Simulation summary

sulfur tetrachloride in P-1, No. 2; DFT-HSE06; computed smallest direct band-gap energy E_g,dir: 2.32 eV
Li₄BN₂(N₃) in R-3m, No. 166; DFT-r2SCAN; computed smallest direct band-gap energy E_g,dir: 1.55 eV
BaSnO₂ in C2/c, No. 15; DFT-HSE06; computed smallest direct band-gap energy E_g,dir: 2.81 eV
NaVWO₆ in P1, No. 1; DFT-HSE06; computed smallest direct band-gap energy E_g,dir: 3.12 eV
KMn₄As₃ in R-3m, No. 166; DFT-HSE06; computed smallest direct band-gap energy E_g,dir: 1.08 eV
Mo₂PoO₈ in P-3m1, No. 164; DFT-HSE06; computed smallest direct band-gap energy E_g,dir: 4.71 eV
sodium calcium orthosilicate in I-4, No. 82; DFT-HSE06; computed smallest direct band-gap energy E_g,dir: 5.39 eV
KMgHF₂ in P4mm, No. 99; DFT-HSE06; computed smallest direct band-gap energy E_g,dir: 5.71 eV
PdBrCl in P2₁, No. 4; DFT-HSE06; computed smallest direct band-gap energy E_g,dir: 2.14 eV
SrBiO₂Cl in I4mm, No. 107; DFT-HSE06; computed smallest direct band-gap energy E_g,dir: 3.57 eV; mass density: 5.90 g cm⁻³; decomposition energy ΔE_d (compound minus competing phases): 46 meV/atom [experimental value: SrBiO2Cl (Cmcm): band gap 3.5 eV (powder)]
krypton dichloride in Ibam, No. 72; DFT-HSE06; computed smallest direct band-gap energy E_g,dir: 3.81 eV
Rb₂CaSnO₄ in P2/m, No. 10; DFT-HSE06; computed smallest direct band-gap energy E_g,dir: 3.62 eV
La₂FePtO₆ in C2/m, No. 12; DFT-HSE06; computed smallest direct band-gap energy E_g,dir: 1.33 eV
LiZnI₇ in P1, No. 1; DFT-HSE06; computed smallest direct band-gap energy E_g,dir: 2.11 eV
RbTeO₃ in Fm-3m, No. 225; DFT-HSE06; computed smallest direct band-gap energy E_g,dir: 2.12 eV; mass density: 6.22 g cm⁻³
ZrSF₂ in C2/m, No. 12; DFT-HSE06; computed smallest direct band-gap energy E_g,dir: 3.29 eV